When AlCuTi2 (P4/mmm, #123) is calculated with PET-OMAD-S (machine-learned potential), the stiffness matrix element C44 is 90.00 GPa, the isotropic Poisson ratio (VRH) is 0.320, the polycrystalline longitudinal sound velocity is 5.746 km s⁻¹, the S-wave velocity of the polycrystalline material is 2.958 km s⁻¹ and the ΘD (elastic) is 402.1 K. When C6Ta5Ti (P-3m1, #164) is calculated with PET-OMAD-S (machine-learned potential), the stiffness matrix element C44 is 207.6 GPa, the isotropic Poisson ratio (VRH) is 0.268, the polycrystalline longitudinal sound velocity is 6.206 km s⁻¹, the S-wave velocity of the polycrystalline material is 3.494 km s⁻¹ and the ΘD (elastic) is 523.9 K. When BaClCsI2 (P4/mmm, #123) is calculated with MACE-MPA-0 (machine-learned potential), the stiffness matrix element C44 is 2.40 GPa. We ran revPBE+D3(BJ) on wurtzite InSb (remark: doubtful) and found that its stiffness matrix element C44 is 14.89 GPa, its isotropic Poisson ratio (VRH) is 0.323, its Vickers hardness (empirical model) is 2.642 GPa, its polycrystalline longitudinal sound velocity is 3.441 km s⁻¹, its S-wave velocity of the polycrystalline material is 1.758 km s⁻¹ and its ΘD (elastic) is 179.8 K. Measurements on InSb (F-43m) find a longitudinal speed of sound of 3.66 km/s (298 K) and a transverse speed of sound of 1.91 km/s (293 K). Measurements on InSb (sphalerite, F-43m) find a Poisson's ratio of 0.27. Measurements on InSb (zinc blende, F-43m) find a Debye temperature of 206 K (average value). Measurements on InSb (zincblende, F-43m) find a Knoop hardness of 223 kgf/mm² (300 K). We ran SevenNet-0 (machine-learned potential) on Ba3O7Ru2 (I4/mmm, #139) and found that its stiffness matrix element C44 is 36.54 GPa, its isotropic Poisson ratio (VRH) is 0.326, its polycrystalline longitudinal sound velocity is 4.730 km s⁻¹, its S-wave velocity of the polycrystalline material is 2.403 km s⁻¹ and its ΘD (elastic) is 325.3 K. When BaFe2NbO6 (R3) is calculated with SevenNet-0 (machine-learned potential), the stiffness matrix element C44 is 16.60 GPa, the isotropic Poisson ratio (VRH) is 0.362, the polycrystalline longitudinal sound velocity is 4.904 km s⁻¹, the S-wave velocity of the polycrystalline material is 2.281 km s⁻¹ and the ΘD (elastic) is 322.3 K. When Cd2SSe (P3m1, #156) is calculated with Stillinger-Weber (force field), the stiffness matrix element C44 is 33.44 GPa, the isotropic Poisson ratio (VRH) is 0.240, the polycrystalline longitudinal sound velocity is 4.448 km s⁻¹, the S-wave velocity of the polycrystalline material is 2.601 km s⁻¹ and the ΘD (elastic) is 289.1 K. When Bi2FeO6Ru (R3, #146) is calculated with SevenNet-l3i5 (machine-learned potential), the stiffness matrix element C44 is 42.44 GPa. We ran PBEsol on AlAsPTl (P3m1, #156) (remark: doubtful) and found that its stiffness matrix element C44 is 23.70 GPa, its isotropic Poisson ratio (VRH) is 0.309, its polycrystalline longitudinal sound velocity is 4.214 km s⁻¹, its S-wave velocity of the polycrystalline material is 2.214 km s⁻¹ and its ΘD (elastic) is 252.8 K. When Mn3IrAl3Sn (P-6m2) is calculated with MACE-MPA-0 (machine-learned potential), the stiffness matrix element C44 is 32.36 GPa. When L12 CdPt3 is calculated with PBEsol, the stiffness matrix element C44 is 86.83 GPa, the isotropic Poisson ratio (VRH) is 0.371, the polycrystalline longitudinal sound velocity is 4.109 km s⁻¹, the S-wave velocity of the polycrystalline material is 1.860 km s⁻¹ and the ΘD (elastic) is 249.0 K. We ran MACE-MPA-0 (machine-learned potential) on Al2LaO6Y (P-3m1, #164) (in the unit cell of YLuAl2O6) and found that its stiffness matrix element C44 is 130.3 GPa, its isotropic Poisson ratio (VRH) is 0.364, its polycrystalline longitudinal sound velocity is 7.492 km s⁻¹, its S-wave velocity of the polycrystalline material is 3.461 km s⁻¹ and its ΘD (elastic) is 510.9 K. When VBr2 (P-3m1) is calculated with PET-OMat-S+D3(BJ) (machine-learned potential) (remark: not the ground state), the stiffness matrix element C44 is 11.47 GPa and the isotropic Poisson ratio (VRH) is 0.230. When Ba2O6PbZr (P4/mmm, #123) is calculated with MACE-MPA-0 (machine-learned potential), the stiffness matrix element C44 is 57.91 GPa. We ran PBE on bcc Sc and found that its stiffness matrix element C44 is 32.03 GPa and its isotropic Poisson ratio (VRH) is 0.412. In the lab, Sc (P63/mmc) shows a Poisson's ratio of 0.269. When S2SeZn3 (P3m1, #156) is calculated with PET-OMat-S (machine-learned potential), the stiffness matrix element C44 is 27.06 GPa, the isotropic Poisson ratio (VRH) is 0.288, the polycrystalline longitudinal sound velocity is 4.902 km s⁻¹, the S-wave velocity of the polycrystalline material is 2.675 km s⁻¹ and the ΘD (elastic) is 320.3 K. When Ba2F8PbSn (P4mm, #99) is calculated with SevenNet-l3i5+D3(BJ) (machine-learned potential), the stiffness matrix element C44 is 8.89 GPa. When Cd3HgS2Te2 (P3m1, #156) is calculated with Stillinger-Weber (force field), the stiffness matrix element C44 is 23.14 GPa. When wurtzite InP (P6_3mc, #186) is calculated with GFN1-xTB (tight binding), the stiffness matrix element C44 is 20.26 GPa, the isotropic Poisson ratio (VRH) is 0.335, the Vickers hardness (empirical model) is 3.782 GPa, the polycrystalline longitudinal sound velocity is 4.723 km s⁻¹, the S-wave velocity of the polycrystalline material is 2.351 km s⁻¹ and the ΘD (elastic) is 262.7 K. In experiments on InP (F-43m), the microindentation hardness is 4.1 GPa. In experiments on InP (cubic, F-43m), the Debye temperature is 420 K (300 K). In experiments on InP (zincblende, F-43m), the Poisson's ratio is 0.37 (single crystal, 300 K, stress and strain within (111) plane, derived from measured elastic constants, ultrasound velocity), the longitudinal speed of sound is 5.13 km/s (300 K) and the transverse speed of sound is 3.103 km/s (300 K, one of two shear modes). When Al4Co15 (P4/mmm, #123) is calculated with MEAM (force field), the stiffness matrix element C44 is 113.9 GPa and the isotropic Poisson ratio (VRH) is 0.284. We ran SevenNet-l3i5+D3(BJ) (machine-learned potential) on C5Si4Ti (R3m, #160) and found that its stiffness matrix element C44 is 16.33 GPa and its isotropic Poisson ratio (VRH) is 0.357. When Cs2CdPbI6 (Fm-3m) is calculated with PBEsol, the stiffness matrix element C44 is 5.21 GPa, the isotropic Poisson ratio (VRH) is 0.328, the polycrystalline longitudinal sound velocity is 2.463 km s⁻¹, the S-wave velocity of the polycrystalline material is 1.247 km s⁻¹ and the ΘD (elastic) is 117.4 K. When hexagonal close-packed Pd is calculated with EAM (force field), the stiffness matrix element C44 is 36.23 GPa. When α-Al is calculated with r2SCAN+D4, the stiffness matrix element C44 is 53.57 GPa, the isotropic Poisson ratio (VRH) is 0.284, the polycrystalline longitudinal sound velocity is 7.506 km s⁻¹, the S-wave velocity of the polycrystalline material is 4.120 km s⁻¹ and the ΘD (elastic) is 546.3 K. Experimentally, it has a C44 of 28 GPa (single crystal, 300 K), a Poisson's ratio of 0.346 (300 K), a longitudinal speed of sound of 6.42 km/s (298 K), a transverse speed of sound of 3.04 km/s (polycrystal, 295 K) and a Debye temperature of 426 K (calorimetric, limit T to 0 K). When HfSSe (P-3m1, #164) (under an applied pressure of 2 GPa) is calculated with rev-vdW-DF2, the stiffness matrix element C44 is 19.73 GPa. We ran PBE on B1 LaSe and found that its stiffness matrix element C44 is 16.70 GPa, its isotropic Poisson ratio (VRH) is 0.298, its polycrystalline longitudinal sound velocity is 4.207 km s⁻¹, its S-wave velocity of the polycrystalline material is 2.256 km s⁻¹ and its ΘD (elastic) is 245.8 K. In experiments on LaSe (Fm-3m), the Debye temperature is 231 K (NaCl type, calorimetric, from specific heat at helium temperatures). We ran PBE+D3(BJ) on ZrSnSe4 (P-3m1) and found that its stiffness matrix element C44 is 10.81 GPa. When LiIrIn2 (Fm-3m) is calculated with PBEsol, the stiffness matrix element C44 is 77.20 GPa, the isotropic Poisson ratio (VRH) is 0.336, the polycrystalline longitudinal sound velocity is 4.085 km s⁻¹, the S-wave velocity of the polycrystalline material is 2.030 km s⁻¹ and the ΘD (elastic) is 265.2 K. When AgMgNa4 (I422, #97) is calculated with PET-OMAD-S (machine-learned potential), the stiffness matrix element C44 is 6.52 GPa. We ran PBEsol on PbSi5Sn2 (P-42m, #111) (in the unit cell of Sn2GeSi5) and found that its stiffness matrix element C44 is 48.26 GPa, its isotropic Poisson ratio (VRH) is 0.317, its polycrystalline longitudinal sound velocity is 5.233 km s⁻¹, its S-wave velocity of the polycrystalline material is 2.707 km s⁻¹ and its ΘD (elastic) is 314.5 K. When STeZn2 (P3m1, #156) is calculated with PET-MAD-S 1.6+D3(BJ) (machine-learned potential), the stiffness matrix element C44 is 23.25 GPa, the isotropic Poisson ratio (VRH) is 0.301, the polycrystalline longitudinal sound velocity is 4.375 km s⁻¹, the S-wave velocity of the polycrystalline material is 2.335 km s⁻¹ and the ΘD (elastic) is 271.0 K. We ran MACE-MPA-0 (machine-learned potential) on C2Co6PtRu (P4/mmm, #123) and found that its stiffness matrix element C44 is 84.17 GPa.